DFT results

With r²SCAN+D3, with HSE06's ε∞, we obtain for LiCuVO4 (Imma) a static dielectric constant of 11.1. Experimentally, it has a static permittivity of 7.4 (single crystal, along a, 2 K, linear background of quasi-static polarisation loops).

With rev-vdW-DF2, we obtain for LiEuPSe₄ (Ama2) a theoretical least direct gap of 0.07 eV. Measurements on it find a band gap of 2.0 eV.

With PBE0, we obtain for rock-salt vanadium(III) nitride (Fm-3m) a bulk modulus of 269 GPa. When VN (Fm-3m) is measured, the bulk modulus is 267.7 GPa (film, from elastic constants measured by line-focus acoustic microscopy).

Calculations on hexagonal lanthanum sesquioxide (P-3m1) with vdW-DF3-opt2 yield a volume of 16.2 Å³ per atom. In the lab, La2O3 (Ia-3) shows a volume of 18.62 Å³/atom (diffraction).

Calculations on K3Mo10O30 (C2/m) with GGA-PBE yield a lattice constant a of 19.177 Å, a lattice constant b of 7.577 Å, a lattice constant c of 10.319 Å and a cell angle β of 120.24 degrees.

With optB88-vdW, we obtain for bismuth tellurium iodide (P3m1) a formation energy of -0.36 eV per atom. Experiment gives it a formation enthalpy of -82.58 kJ/mol, or -0.2853 eV/atom (298 K, EMF data of Aliev and Babanly 2008).

With r²SCAN, we obtain for stibnite-type bismuth sulphide a cohesive energy of 3.09 eV per atom. Experimentally, it has a cohesive energy of 2.89 eV per atom (heats of formation).

With HSE06, corrected for spin-orbit coupling, we obtain for magnetoplumbite (lead hexaferrite) a formation energy of -1.69 eV per atom.

With PBE0, we obtain for YAg2 (I4/mmm) a lattice constant a of 3.736 Å and a lattice constant c of 9.242 Å. As measured, it has a = 3.701, c = 9.201 Å (MoSi2 type).

Calculations on cubic zinc telluride with r²SCAN yield an elastic constant C33 of 71.4 GPa, an elastic constant C44 of 33.7 GPa and an elastic constant C66 of 33.7 GPa. As measured, it has a C44 of 31.3 GPa (298 K).

Calculations on ThCr2Si2-type BaPd₂As₂ (I4/mmm) with HSE yield a formation energy of -0.86 eV per atom.

With r²SCAN+D4, we obtain for LuNiSi₃ (Cmmm) a volume of 15.5 Å³ per atom.

With r²SCAN+rVV10, we obtain for lithium strontium hexafluoroaluminate (P-31c) a volume of 12.5 Å³ per atom.

Calculations on antifluorite disodium telluride (after r2SCAN+rVV10 structural relaxation) with PBE0 yield a theoretical least direct gap of 3.57 eV.

Calculations on LaNiO₂ (P4/mmm) with revPBE+D3 yield a formation energy of -2.13 eV per atom.

With B3LYP, we obtain for CsLu₇Se₁₁ (Cmce) a theoretical band gap of 2.96 eV.